Computed values

Formula, Symmetry, Case, Theory, Remark, Result, measured
tetradymite-type Sb₂SeTe₂, R3̄m, under biaxial strain of +1.5% in the (0001) plane, PBE+D3(BJ), -, min. optical phonon freq. at Γ (imag. as negative) 49.14 cm⁻¹, -
double perovskite GdO₆RuSr₂, -, -, PBE+U, -, heat of formation -2.84 eV/atom, -
hexagonal N₂TaZr, P6̄, -, PBE, -, calculated energy gap 0.00 eV, -
InGaSe2, I222, on the lattice of InGaTe2, LDA, -, calculated energy gap 0.22 eV, -
trigonal Ge₂SiSn, P3m1, +1.5% uniaxial deformation along [112̄0], LDA, -, average transverse strain -0.339 %, -
Sr2AlTaO6, P4/mmm, +1.5% biaxial strain in the (110) plane, rev-vdW-DF2, -, calculated energy gap 1.19 eV, -
CoSnO3, R-3, -, r²SCAN, not the ground state, calculated energy gap 0.81 eV, -
tetragonal Ba₂NbO₆Zr, P4/mmm, "-4.5% biaxial strain in (100), no Poisson relaxation", SevenNet-0 (machine-learned potential), -, strain energy 80.69 meV per atom; mean in-plane normal stress in the tension-positive convention -21.89 GPa, -
tetragonal yttrium orthotantalate, P4̄m2, -, PBEsol, -, calculated density 8.217 g/cc; ⟨dNN⟩ 2.097 Å; a-axis lattice constant 3.556 Å; lattice parameter c 5.336 Å; mean Y-site bond distance (CN = 4) 2.172 Å, YTaO4 (phase not stated): density = 7.5 g/cm³ (Nb-activated phosphor)
CoPtPdNi, Cmmm, -, PBE, -, D(E) averaged from about 0.2 eV below to about 0.2 eV above EF 1.258 states/eV per atom; spin polarization near EF -62.37 %; maximum local spin moment 1.950 μB, -
tetragonal perovskite lead titanium oxide, -, -, PET-MAD-S 1.6 (machine-learned potential), doubtful: it relaxed to a cell whose proportions differ from the given one's by over 8%, atomic volume 13.1 Å^3/atom, "volume = 12.66 Å³/atom (90 K, diffraction)"
rhombohedral AgAsBrNi, R3m, at p = 6 GPa, PBE, -, change in cell volume -8.419 %, -
trigonal Fe₃GeIr₆Si₂, P3̄m1, lattice parameters set to Fe₃Co₆GeSi₂ values, PBEsol, -, net magnetization 0.78 μ_B/atom, -
orthorhombic AgIn₆Ni₅, Pmmm, strained +3% in shear between [100] and [010], r²SCAN, -, D(E) averaged from about 0.4 eV below to about 0.4 eV above EF 0.501 states/eV per atom, -
tetragonal C₃GePb₄, P4̄m2, "+3% biaxial strain in (001), no Poisson relaxation", revPBE+D3(BJ), -, mean in-plane normal stress in the tension-positive convention 3.554 GPa, -
GeSb2S4, -, "sheet, on the lattice of GeSb2Se4", PBE+D2, doubtful, D(E) averaged from about 0.2 eV below to about 0.2 eV above EF 0.127 states/eV per atom, -